Crystal; Space group; Functional; Calculated band-gap energy [eV]; experiment
Be1 Cu2 Ge1 S4; I-4, no. 82; HSE06; 2.4; -
Bi2TeO6; C2/c; HSE06; 2.9; -
KCuTe2; P4/nmm; HSE06; 0.0; -
Hg6 O7 Si2; C2/m, no. 12; HSE06; 2.2; -
BaCuTe2; P21/c; r2SCANh; 0.1; -
Bi1 O2; C2/c, no. 15; DD-RSH-CAM with spin-orbit coupling; 2.9; optical gap = 2.0 eV (at an unstated temperature)
Mg32TaNb15O72; P3; HSE06; 5.3; -
LiBO2; I-42d; HSE06; 9.2; LiBO2 (P21/c): optical gap = 7.56 eV (vacuum-UV transmission cutoff)
CuAu-ordered CuInSe2; -; r2SCAN+rVV10; 0.0; CuInSe2 (chalcopyrite, I-42d): band gap = 0.99 eV
Au2 Cd1 S3 Se1 Sn1; Cm, no. 8; HSE06; 1.0; -
Zn3TeS2; Cmc21; r2SCAN+rVV10; 2.4; -
c-In2O3; -; DD-RSH-CAM with spin-orbit coupling; 3.7; band gap = 2.8 eV (cubic, direct)